With DFT (PBE), we obtain for gray tin (Sn) (at 1 GPa) a volume of 35.6 Å³/atom. Experimentally, Sn (Fd-3m) at ambient pressure has a volume of 34.19 Å³/atom (diffraction). With MACE-MPA-0 (machine-learned potential), we obtain for Al₂ZnP₂I₂ in #5 (+2% biaxial strain in the (001) plane) a volume of 30.2 Å³/atom. Calculations on Al₄Se₃Te₃ in #10 with PBE+D3(BJ) yield a volume of 24.1 Å³/atom. Calculations on B20 CoSi in P213 (+3.6% biaxial strain in the (001) plane) with DFT (PBE) yield a volume of 11.5 Å³/atom. With PET-OMAD-S (machine-learned potential), we obtain for CuIn₂ in #139 a volume of 19.8 Å³/atom. With DFT (PBE), we obtain for SnNi₄V₄Si₃ in #215 (-2.4% uniaxial strain along [111]) a volume of 14.4 Å³/atom. Calculations on GaFeCd₂O₅ in #9 with PBE+U yield a volume of 12.7 Å³/atom. With MACE-MPA-0 (machine-learned potential), we obtain for VTi₂Hf₂N₅ in #12 a volume of 10.4 Å³/atom. Calculations on MgLa₃ in #221 with DFT-LDA yield a volume of 31.9 Å³/atom. Calculations on LiEuBi in Pnma with PBE+U yield a volume of 28.8 Å³/atom. With DFT (PBE), we obtain for SnSiO₄ in #9 a volume of 21.5 Å³/atom. Calculations on CdLi₆Cl₈ in #225 with DFT (PBE) yield a volume of 19.1 Å³/atom. Calculations on Sn₃SiGe₄ in #146 (+2% biaxial strain in the (0001) plane) with GFN1-xTB (tight binding) yield a volume of 24.3 Å³/atom. With DFT (PBE), we obtain for Heusler Co2MnGa in Fm-3m a volume of 11.7 Å³/atom. Calculations on HYO2 in Pmn21 with MACE-MPA-0 (machine-learned potential) yield a volume of 11.8 Å³/atom. With MACE-MPA-0 (machine-learned potential), we obtain for Zn₃SnTe₄ in #123 (at 4 GPa) a volume of 24.4 Å³/atom. With r2SCAN meta-GGA, we obtain for D022 NbAl3 in I4/mmm (at 3 GPa) a volume of 15.4 Å³/atom. With DFT (PBEsol), we obtain for TiO₂-II a volume of 10.1 Å³/atom. Measurements on TiO2 (P42/mnm) find a volume of 10.38 Å³/atom (diffraction). With DFT-LDA, we obtain for InTe in P63/mmc a volume of 33.4 Å³/atom. In experiments on InTe (Fm-3m), the volume is 29.22 Å³/atom (diffraction). Calculations on RbVO2 in P4/mmm with MACE-MPA-0 (machine-learned potential) yield a volume of 15.3 Å³/atom. Calculations on CoPtFeMn in #99 (-3% uniaxial strain along [001]) with DFT (PBEsol) yield a volume of 12.6 Å³/atom. With WC, we obtain for stishovite (SiO₂) a volume of 7.9 Å³/atom. When it is measured, the volume is 7.75 Å³/atom (diffraction). With SevenNet-l3i5+D3(BJ) (machine-learned potential), we obtain for MnNaO₂ in #13 a volume of 11.0 Å³/atom. As measured, MnNaO2 (C2/m) has a volume of 10.70 Å³/atom (diffraction). With PET-OMat-S (machine-learned potential), we obtain for Ti₃O₅ in #12 (+1% biaxial strain in the (100) plane) a volume of 11.2 Å³/atom. When unstrained Ti3O5 (C2/m) is measured, the volume is 10.93 Å³/atom (diffraction).